| Compound | experiment | Method | PBEsol frequency of the lowest zone-center optical mode (imaginary given as negative) [1/cm] | Highest Γ-point phonon frequency without LO-TO splitting (PBEsol) [1/cm] | PBEsol frequency of the softest cell-doubling mode (negative values denote imaginary modes) [1/cm] | Largest imaginary phonon frequency from PBEsol (shown as negative, 0 if none) [1/cm] | ω_max (PBEsol phonons) [1/cm] |
|---|---|---|---|---|---|---|---|
| orthorhombic LaTaO4 | LaTaO4 (P21/c): highest zone-centre phonon = 832 cm⁻¹ (polycrystal, 97.5% dense, infrared reflectivity fit) | PBEsol, harmonic | 55 | 816 | -36 | -36 | 891 |